First-principles data

PbLa2S4 (space group I-42d) | r2SCAN (remark: without LO-TO splitting) | highest-frequency Γ mode without LO–TO splitting 278 cm⁻¹
PtSiS (space group P213) | r2SCAN (remark: without LO-TO splitting) | highest-frequency Γ mode without LO–TO splitting 443 cm⁻¹
NaCaHF2 (space group R-3m) | r2SCAN (remark: without LO-TO splitting) | highest-frequency Γ mode without LO–TO splitting 816 cm⁻¹
beryllium metaphosphate (space group C222_1) | r2SCAN+rVV10 (remark: without LO-TO splitting) | highest-frequency Γ mode without LO–TO splitting 1358 cm⁻¹
CaZn(SeCN)4 (space group P1) | r2SCAN (remark: without LO-TO splitting) | highest-frequency Γ mode without LO–TO splitting 2187 cm⁻¹
cesium hexafluorohafnate (space group P-3m1) | r2SCAN+rVV10 (remark: without LO-TO splitting) | highest-frequency Γ mode without LO–TO splitting 586 cm⁻¹
RbHgGeF6 (space group C2/m) | HSE06 (remark: without LO-TO splitting) | highest-frequency Γ mode without LO–TO splitting 645 cm⁻¹
MoSi2O7 (space group C2) | r2SCAN (remark: without LO-TO splitting) | highest-frequency Γ mode without LO–TO splitting 1139 cm⁻¹
PbGa2SiS6 (space group P1) | r2SCAN+rVV10 (remark: without LO-TO splitting) | highest-frequency Γ mode without LO–TO splitting 544 cm⁻¹
CaMgF4 (space group Cmc21) | r2SCAN (remark: without LO-TO splitting) | highest-frequency Γ mode without LO–TO splitting 590 cm⁻¹
LaO(IO3) (space group Pca2_1) | r2SCAN+D4 (remark: without LO-TO splitting) | highest-frequency Γ mode without LO–TO splitting 807 cm⁻¹
Ca2MgN2 (space group Cmc2_1) | r2SCAN (remark: without LO-TO splitting) | highest-frequency Γ mode without LO–TO splitting 523 cm⁻¹
CsBiBr4 (space group P4/nbm) | r2SCAN+rVV10 (remark: without LO-TO splitting) | highest-frequency Γ mode without LO–TO splitting 152 cm⁻¹
orthorhombic GeS2 (space group Fdd2) | r2SCAN+rVV10 (remark: without LO-TO splitting) | highest-frequency Γ mode without LO–TO splitting 434 cm⁻¹
Sm2LuV3O12 (space group I4_1/a) | r2SCAN (remark: without LO-TO splitting) | highest-frequency Γ mode without LO–TO splitting 880 cm⁻¹
La4Bi2S9 (space group Pnma) | r2SCAN+rVV10 (remark: without LO-TO splitting) | highest-frequency Γ mode without LO–TO splitting 324 cm⁻¹
Hg2SnBr6 (space group C2/m) | r2SCAN+rVV10 (remark: without LO-TO splitting) | highest-frequency Γ mode without LO–TO splitting 196 cm⁻¹
Cs3SbO4 (space group Pnma) | r2SCAN+rVV10 (remark: without LO-TO splitting) | highest-frequency Γ mode without LO–TO splitting 729 cm⁻¹
HgZn(SCN)4 (space group I-4) | r2SCAN (remark: without LO-TO splitting) | highest-frequency Γ mode without LO–TO splitting 2220 cm⁻¹; vs experiment: highest zone-centre phonon 2158 cm⁻¹ (powder, FTIR absorption)
niobium dioxyfluoride (space group Cc) | r2SCAN+rVV10 (remark: without LO-TO splitting) | highest-frequency Γ mode without LO–TO splitting 988 cm⁻¹
ordered Ba0.5Ca0.5Ga2O4 (space group Imm2) | r2SCAN (remark: without LO-TO splitting) | highest-frequency Γ mode without LO–TO splitting 781 cm⁻¹
BaBr2O4 (space group C2/m) | r2SCAN (remark: without LO-TO splitting) | highest-frequency Γ mode without LO–TO splitting 718 cm⁻¹
Ra2SrI6 (space group P-3m1) | r2SCAN+rVV10 (remark: without LO-TO splitting) | highest-frequency Γ mode without LO–TO splitting 117 cm⁻¹
Li2ZrF6 (space group C2/c) | r2SCAN (remark: without LO-TO splitting) | highest-frequency Γ mode without LO–TO splitting 589 cm⁻¹
β-vanadyl phosphate | r2SCAN (remark: without LO-TO splitting) | highest-frequency Γ mode without LO–TO splitting 1181 cm⁻¹
TlAgI2 (space group I4/mcm) | r2SCAN+rVV10 (remark: without LO-TO splitting) | highest-frequency Γ mode without LO–TO splitting 133 cm⁻¹
Bi4Si9O24 (space group P-6) | r2SCAN (remark: without LO-TO splitting) | highest-frequency Γ mode without LO–TO splitting 1131 cm⁻¹
LuY2ScCl6 (space group Cm) | r2SCAN+rVV10 (remark: without LO-TO splitting) | highest-frequency Γ mode without LO–TO splitting 285 cm⁻¹
AgSiP (space group R3m) | HSE06 (remark: without LO-TO splitting) | highest-frequency Γ mode without LO–TO splitting 527 cm⁻¹
inverse perovskite lithium barium fluoride | r2SCAN+rVV10 (remark: without LO-TO splitting) | highest-frequency Γ mode without LO–TO splitting 393 cm⁻¹
LiBaCl3 (space group R-3c) | r2SCAN (remark: without LO-TO splitting) | highest-frequency Γ mode without LO–TO splitting 313 cm⁻¹
CsKLiGaF6 (space group F-43m) | PBEsol (remark: without LO-TO splitting) | highest-frequency Γ mode without LO–TO splitting 481 cm⁻¹